According to PET-OMat-S (machine-learned potential), Li2FeP2Se6 [P312] (remark: without LO-TO splitting) has a highest-frequency Γ mode without LO–TO splitting of 441 cm⁻¹.
According to rigid-ion Morse (force field), ordered Mg0.75Zn0.25O [Pm-3m, no. 221] (-0.5% strain applied along the [110] axis) has a strain-induced change in total energy of 0.193 meV atom⁻¹ and a uniaxial stress (+ tensile, − compressive) of -1.326 GPa.
According to DFT (PBEsol), wurtzite GaN [P63mc] (+1.5% biaxial strain in the (0001) plane, other dimensions held) has a ⟨dNN⟩ of 1.965 Å, a min. Ga–1NN distance of 1.965 Å and a distance from gallium to the furthest atom in its first coordination sphere of 1.967 Å.
When unstrained K2CO3 (monoclinic) is measured, the refractive index is 1.531 (at 589 nm, single index listed). At the DFT (PBE) level, alpha-K2CO3 [P63/mmc, no. 194] (-1.5% strain applied along the [0001] axis) shows a lowest Γ-point phonon frequency excluding acoustic modes (imaginary reported as negative) of 44.88 cm⁻¹, an average high-frequency dielectric constant of 2.272, a directionally averaged long-wavelength refractive index of 1.507 and a birefringence Δn (ne − no) of -0.140.
At the HSE06@PBE level, ordered W0.5Mo0.5Te2 [Pmmn, no. 59] (-1.5% strain applied along the [001] axis) shows a calculated Eg^dir of 1.267 eV.
According to DFT (PBEsol), KYSn2O6 [I-42m, no. 121] has a V/N of 12.7 Å^3/atom.
At the DFT (PBEsol) level, GeSi11 [Cm, no. 8] shows an a-axis length of 14.32 Å, a b-axis lattice constant of 3.839 Å, a lattice constant c of 9.189 Å, a volumetric mass density of 2.609 g/cm³, a ⟨dNN⟩ of 2.351 Å and a conventional unit cell angle β of 106.0 °.
According to MACE-MPA-0 (machine-learned potential), Sc3AlN4 [C2/m] (+2.25% shear strain between [100] and [010]) has a lowest Γ-point phonon frequency excluding acoustic modes (imaginary reported as negative) of 180.5 cm⁻¹.
When unstrained CeTe (Fm-3m) is measured, the volume is 31.95 Å³/atom (diffraction). At the DFT (PBEsol) level, CeTe [Fm-3m, no. 225] (+1.5% (001) biaxial strain) shows a V/N of 31.2 Å^3/atom.
At the r2SCAN meta-GGA level, BaCuP [P63/mmc] shows a D(E) averaged from about 0.2 eV below to about 0.2 eV above EF of 0.092 states/eV per atom.
At the DFT (PBE) level, ordered AlP0.5As0.5 [R3m, no. 160] (-1.2% (0001) biaxial strain) shows an εs of 10.8.
At the DFT (PBE) level, a sheet of Sb2SeTe2 (remark: without LO-TO splitting) shows a highest-frequency Γ mode without LO–TO splitting of 180 cm⁻¹.
According to GW (G0W0 from PBE), ordered In0.25Ga0.75S [P3m1, no. 156] has a calculated VBM–CBM gap of 2.26 eV.
According to HSE06@PBE, ordered WSe0.25Te1.75 [P3m1, no. 156] has a calculated VBM–CBM gap of 1.03 eV.
According to SevenNet-l3i5+D3(BJ) (machine-learned potential), InGaPAs [Pmm2] (+2.4% uniaxial strain along [010], other dimensions held) has a strain-induced change in total energy of 4.547 meV atom⁻¹ and a uniaxial stress (+ tensile, − compressive) of 2.490 GPa.
At the PW91 level, ordered In0.5Al0.5 [R-3m, no. 166] (remark: doubtful) shows a ⟨vF⟩ of 13.64 10⁵ m/s.
At the MACE-MPA-0 (machine-learned potential) level, Ag5AsS4 [Cmc21, no. 36] shows a lowest Γ-point phonon frequency excluding acoustic modes (imaginary reported as negative) of 14.49 cm⁻¹.
At the DFT (PBE) level, GaScBN3 [P3m1, no. 156] shows a calculated VBM–CBM gap of 2.17 eV.
Measurements on BaB6 (Pm-3m) find a Young's modulus of 385 GPa (298 K). At the DFT (PBEsol) level, BaB6 [Pm-3m, no. 221] shows an isotropic shear modulus μ (Hill approximation) of 134.1 GPa, a polycrystalline Young's modulus (Hill) of 310.4 GPa, an elastic constant C11 of 398.1 GPa, an elastic constant C12 of 27.49 GPa, an elastic constant C44 of 107.8 GPa and a Hill-averaged Poisson ratio of 0.157.
At the DFT (PBEsol) level, Ti3VO8 [Cmmm, no. 65] (+1.2% (001) biaxial strain) (remark: doubtful) shows a D(E) averaged from about 0.4 eV below to about 0.4 eV above EF of 0.291 states/eV per atom and an electron spin polarization in an energy window around EF of 82.70 %.
According to PET-OMAD-S (machine-learned potential), Ga5AlP6 [P3m1, no. 156] has a formation energy of -0.42 eV per atom.
At the PBE+U level, PbVBO4 [Cmce, no. 64] shows a V/N of 12.2 Å^3/atom.
Experiment gives Sc5Ge3 (P63/mcm) a = 7.94, c = 5.88 Å (hexagonal). According to DFT (PBE), Sc5Ge3 [P63/mcm, no. 193] has an a-axis length of 7.971 Å, a lattice constant c of 5.904 Å, a volumetric mass density of 4.526 g/cm³ and a ⟨dNN⟩ of 2.771 Å.
At the HSE06@PBE level, Si2GeO6 [C222, no. 21] (-0.8% strain applied along the [100] axis) shows a calculated Eg^dir of 6.438 eV.
According to PBE+D3(BJ), ordered AlSe0.5S0.5 [P-6m2, no. 187] has a direction-averaged hole mass mh (harmonic mean) of 0.518 mₑ, an isotropic shear modulus μ (Hill approximation) of 19.34 GPa, a polycrystalline Young's modulus (Hill) of 48.40 GPa, an elastic constant C11 of 101.4 GPa and an elastic constant C12 of 26.91 GPa.
At the DFT (PBEsol) level, FeSeS [Pmn21, no. 31] (-1.2% (100) biaxial strain) shows a strain-induced change in total energy of 4.729 meV atom⁻¹ and an average in-plane stress (tensile positive) of -4.219 GPa.
According to DFT (PBE), GeSi2S6 [C222, no. 21] (remark: doubtful) has an average electron effective mass of 0.27 mₑ.
According to PET-OMat-S (machine-learned potential), PtCuIr [F-43m, no. 216] has a V/N of 15.8 Å^3/atom.
According to DFT (PBE), Sc2Tl [P63/mmc, no. 194] has a formation energy of -0.27 eV per atom.
According to r2SCAN meta-GGA, Li3Pb [Fm-3m, no. 225] has a D(E) averaged from about 0.2 eV below to about 0.2 eV above EF of 0.311 states/eV per atom, a ⟨vF⟩ of 8.625 10⁵ m/s, an isotropic shear modulus μ (Hill approximation) of 18.08 GPa, a polycrystalline Young's modulus (Hill) of 44.30 GPa, an elastic constant C11 of 36.22 GPa and an elastic constant C12 of 22.17 GPa.
According to DFT (PBEsol), CsCl-type CoAl (remark: doubtful) has a ⟨vF⟩ of 2.924 10⁵ m/s.
At the DFT (PBEsol) level, ZnHgSeTe [R3m] shows a V/N of 28.4 Å^3/atom.